[DFT-PBEsol] Ni2TiHfSi2 (R3m), -1% equibiaxial strain in (0001): harmonic mean of the directional hole effective masses = 0.920 m0, strain energy per atom = 3.226 meV/atom, mean in-plane stress σ∥ (positive = tensile) = -3.421 GPa
[TASK] CoZnTe2 (P-4m2): maximum site-projected spin moment = 2.273 Bohr magnetons
[LAK] GaFe (Pm-3m) (remark: doubtful: it relaxed to a cell whose proportions differ from the given one's by over 8%): average volume per atom = 13.9 Å³/atom; vs lab value: GaFe (R-3m): volume = 13.33 Å³/atom (diffraction)
[r2SCAN+D3(BJ)] C5FeO5 (C2/c), under an applied pressure of 4 GPa (remark: doubtful): conduction-band effective mass = 3.47 m0
[PBEsol+DMFT] Pt7Co3 (C2/m): calculated band gap = 0.00 eV
[HLE17] SiGe3N4O2 (P1), +1.5% equibiaxial strain in (001): calculated lowest direct band-gap energy E_dir = 3.510 eV
[r2SCAN-L] NiZr3O (Cmcm), -3% equibiaxial strain in (001): DOS near EF (about ±0.2 eV) = 0.642 states/eV per atom
[DFT-r2SCAN] TiVHf2O8 (C222): ρ_calc = 6.472 g/cc, mean nearest-neighbour (NN) spacing = 1.960 Å, lattice parameter a = 5.471 Å, cell length b = 10.00 Å, lattice parameter c = 5.474 Å, average distance from the V site to its 6 nearest neighbors = 1.949 Å
[DFT-PBEsol] B4As3N (P-43m): average volume per atom = 11.4 Å³/atom
[DFT-r2SCAN] K2CuC2O6 (Fdd2), at 6 GPa (remark: doubtful: the result may have an error that comes from the set-up or the analysis): harmonic mean of the directional hole effective masses = 4.458 m0
[DFT-HSE06] In2AlGa3Li2 (Immm) (remark: without LO-TO splitting): top zone-centre optical mode = 326 1/cm
[DFT-r2SCAN] MoMgCa2O6 (C2/m) (remark: doubtful: it includes the strain energy of another functional's geometry): E_form = -2.92 eV atom⁻¹